Calculated properties

In experiments on CdCs2Ge3Se8 (P212121), the band gap is 2.49 eV (orthorhombic). CdCs2Ge3Se8 (P212121, no. 19) was studied in PBE, where its calculated band gap equals 1.56 eV.

Measurements on ZnTm2S4 (Pnma) find a band gap of 3.6 eV (olivine type). Within DD-r2SCANH, olivine ZnTm2S4 (on the r2SCAN structure) (remark: 4f levels left out) is found to have a calculated band gap of 3.89 eV.

Experiment gives BiSBr (Pnma) a band gap of 1.95 eV (experimental value quoted from Springer Materials). demicheleite-(Br) (BiSBr) was studied in PBE+D3, where its calculated band gap equals 1.90 eV.

Within PBE0, Mn2SiO4 (Pnma) is found to have a calculated band gap of 4.52 eV.

Measurements on CaS (Fm-3m) find a band gap of 4.4 eV (indirect). Within HSEsol, oldhamite (CaS) is found to have a calculated band gap of 3.24 eV.

In experiments on VLuO4 (I41/amd), the band gap is 3.76 eV (optical absorption). zircon VLuO4 was studied in B3LYP, where its calculated band gap equals 4.78 eV.

CaTe2O5 (P21/c, no. 14) was studied in PBE0, where its calculated band gap equals 5.59 eV.

Within LC-ωPBE, Cs3Nb2AsSe11 (Cc) (on the r2SCAN+rVV10 structure) is found to have a calculated band gap of 6.52 eV.

Within RPBE, KOH (P21/c) is found to have a calculated band gap of 2.64 eV.

rock-salt ZrC (Fm-3m, no. 225) was studied in r2SCANh, where its calculated band gap equals 0.00 eV.

As measured, Mg3Sb2 (P-3m1) has a band gap of 0.82 eV (0 K). Within optB88-vdW, Mg3Sb2 (P-3m1) is found to have a calculated band gap of 0.18 eV.

Within HSE06, Mg2EuSb2 (P-3m1, no. 164) (on the r2SCAN+rVV10 structure) is found to have a calculated band gap of 0.98 eV.

In experiments on SnP2S6 (R3), the band gap is 2.3 eV (layered rhombohedral R3, single crystal, UV-Vis-NIR transmission). SnP2S6 (R3) (on the r2SCAN+rVV10 structure) was studied in G₀W₀@HSE06, where its calculated band gap equals 2.68 eV.

Within G₀W₀@r2SCAN, plus r2SCAN's shift by spin-orbit coupling, scheelite SrWO4 (I41/a) (on the r2SCAN structure) is found to have a calculated band gap of 7.03 eV.

Experiment gives Ba2InSbSe5 (Cmc21) a band gap of 1.92 eV (powder). Ba2InSbSe5 (Cmc21) (on the r2SCAN+rVV10 structure) was studied in G₀W₀@r2SCAN, plus r2SCAN's shift by spin-orbit coupling, where its calculated band gap equals 1.74 eV.

As measured, RbSb (P212121) has a band gap of 0.88 eV. Within HSE06, RbSb (P212121) is found to have a calculated band gap of 1.10 eV.

Measurements on Fe2Mo3O8 (P63mc) find a band gap of 1.08 eV (300 K, ellipsometry). Within rVV10, Fe2Mo3O8 (P63mc) is found to have a calculated band gap of 0.00 eV.

half-Heusler HfPdSn (F-43m) was studied in HSE06, where its calculated band gap equals 0.58 eV.

Experimentally, NiDySb (F-43m) has a band gap of 0.13 eV (quoted experiment). half-Heusler NiDySb was studied in vdW-DF-cx (remark: 4f levels left out), where its calculated band gap equals 0.31 eV.

Experimentally, Se (P3221) has a band gap of 1.8 eV (hexagonal selenium, quoted experimental value). Within r2SCAN0, trigonal Se (P3221) is found to have a calculated band gap of 3.08 eV.

Experiment gives TiRu2Si (Fm-3m) a band gap of 0.24 eV (polycrystal). Within vdW-DF3-opt2, full-Heusler TiRu2Si is found to have a calculated band gap of 0.00 eV.

In the lab, CdSiAs2 (I-42d) shows a band gap of 1.55 eV (chalcopyrite, 298 K, direct). Within r2SCAN+rVV10, chalcopyrite CdSiAs2 (I-42d, no. 122) is found to have a calculated band gap of 1.15 eV.

Within HSE06, Cd4As2Br3 (Pa-3, no. 205) is found to have a calculated band gap of 1.82 eV.

In experiments on MoBaO4 (I41/a), the band gap is 4.43 eV (Urbach fit of absorption edge). scheelite-type MoBaO4 was studied in r2SCANh, where its calculated band gap equals 5.44 eV.